| Compound | Symmetry | System | experimental value | Functional | Remark | Result |
|---|---|---|---|---|---|---|
| PdBr2 | Pnnm | - | - | r²SCAN+rVV10, harmonic | - | min ω_opt(Γ) (r2SCAN, < 0 if imaginary) 29 cm⁻¹; r2SCAN maximum zone-center phonon frequency without the nonanalytic correction 255 cm⁻¹; lowest r2SCAN vibrational frequency among modes that double the unit cell (negative for an imaginary mode) 11 cm⁻¹; r2SCAN imaginary soft-mode frequency (most negative value, 0 if none) 0 cm⁻¹; upper limit of the r2SCAN phonon spectrum 266 cm⁻¹; centre of gravity of the r²SCAN vibrational density of states 135 cm⁻¹ |
| Ac2O2Te | I4/mmm | temperature: 300, carriers: holes, doping: 19 | - | r²SCAN's bands with HSE06's correction to the gap (with spin-orbit coupling) | - | theoretical SOC-corrected band gap 2.64 eV |
| NbN | I41md | - | NbN (Fm-3m): volume 10.52 Å³/atom (diffraction) | DFT (r2SCAN) | - | V/N 11 Å³ per atom |
| alpha-SnPbF4 | - | - | - | the Bethe-Salpeter equation (on r²SCAN's bands) | - | total oscillator strength of the lowest bright exciton 6.80 per nm³; singlet–triplet exchange splitting of the lowest exciton 555.1 meV; BSE binding energy of the lowest singlet exciton 0.658 eV; first bright exciton energy above S1 0.000 meV |
| Lu2H5 | R-3m | - | - | r²SCAN+rVV10, for the best-conducting or the mean polarisation | - | interband onset energy (interband ε₂ = 1, best-conducting or average polarisation) 1.23 eV; lowest plasmon energy (best-conducting or mean polarization) 1.13 eV |
| CaCsBr3 | P63/mmc | - | - | hybrid DFT (HSE06) | - | theoretical minimum direct energy gap 5.49 eV |
| SrK6O4 | P-43m | - | - | hybrid DFT (HSE06) | - | theoretical bandgap energy 3.1 eV |
| Sr2RhGe | P4/nmm | - | - | anisotropic Eliashberg theory in PBEsol | - | superconducting critical temperature Tc (anisotropic Migdal–Eliashberg) 0.0 K |
| WZnSr2N4 | P21/m | - | - | hybrid DFT (HSE06) | - | theoretical bandgap energy 2.9 eV |
| β-GaS | P63/mmc | - | - | DD-r²SCANH with spin-orbit coupling | - | offset of the lowest direct gap above the band gap computed with DD-r²SCANH 0.48 eV |
| ZrCuLiS3 | Cm | - | - | r²SCAN+rVV10 | without LO-TO splitting | highest Γ-point phonon frequency 492 cm⁻¹ |
| Pb2IF3 | P4/nmm | - | - | r²SCAN+rVV10 | - | formation energy from the elements -2.1 eV/atom |
| SnInCu4Mn2 | R-3m | - | - | DFT (r2SCAN) | - | current polarization (j_↑ − j_↓)/(j_↑ + j_↓) 53 %; smallest principal plasma frequency 6.23 eV; ωp (maximum over directions) 6.49 eV; ρλ 12.2 10⁻¹⁶ Ω m²; product of bulk resistivity and mean free path along the most favourable axis 11.9 10⁻¹⁶ Ω m²; resistivity–mean free path product along the least favorable axis 13.0 10⁻¹⁶ Ω m² |
| RhTlTe2 | P-3m1 | - | - | DFT (r2SCAN) | - | phonon-limited resistivity at 300 K along the most conductive direction (r2SCAN) 56.31 micro-ohm cm; maximum-to-minimum directional resistivity ratio from the r²SCAN functional 1.55; phonon contribution to the resistivity at 77 K (Ziman formula, r2SCAN meta-GGA) 13.51 micro-ohm cm; phonon-limited (1/ρ)(dρ/dT) at T = 300 K from r2SCAN 0.34 % per K; Drude relaxation time at 300 K 12.2 fs; Drude plasma frequency calculated with r2SCAN 2.51 eV |
| Sn3Pt7Se12 | P3m1 | - | - | hybrid DFT (HSE06) | - | total magnetic moment per atom 0.0 μB/atom |
| Sc2UO5F2 | Cmmm | - | - | hybrid DFT (HSE06) | - | theoretical bandgap energy 3.9 eV |
| Y5PdTe4 | Cmcm | no spin | - | DFT (r2SCAN) | - | formation energy from the elements -1.4 eV/atom |
| Li2BC | P-6m2 | - | - | r²SCAN+rVV10, from the optical spectrum | - | Drude plasma frequency 4.70 eV |
| K3GeF7 | P4/mbm | - | - | DFT (r2SCAN) | - | total magnetic moment per atom 0.0 μB/atom |
| CsPO2S | P21/c | - | - | DD-r²SCANH with spin-orbit coupling | - | theoretical bandgap energy 7.4 eV |
| MgY2CBr4 | R-3m | - | - | r²SCAN+rVV10 | - | ρ_calc 4.50 g/cm^3; energy above the lowest-energy combination of other phases 2 meV per atom |
| CuMgAs | P4/nmm | - | - | r²SCAN with spin-orbit coupling | - | r²SCAN bandgap Eg with SOC 0.06 eV; topological Eg (r2SCAN) 0.00 eV |
| Ta2MgK2O7 | R-3m | - | - | hybrid DFT (HSE06) | - | theoretical bandgap energy 5.0 eV |
| MgSeO3 | Pnma | - | - | the Bethe-Salpeter equation (on r²SCAN's bands) | - | BSE binding energy of the lowest singlet exciton 1.120 eV; first bright exciton energy above S1 135 meV; energy spacing from the lowest singlet exciton (S1) to the first nondark one 135 meV; total oscillator strength of the lowest bright exciton 2.07 per nm³; oscillator strength of the first bright exciton along its strongest polarization direction 6.2 per nm³; singlet–triplet exchange splitting of the lowest exciton 838.7 meV |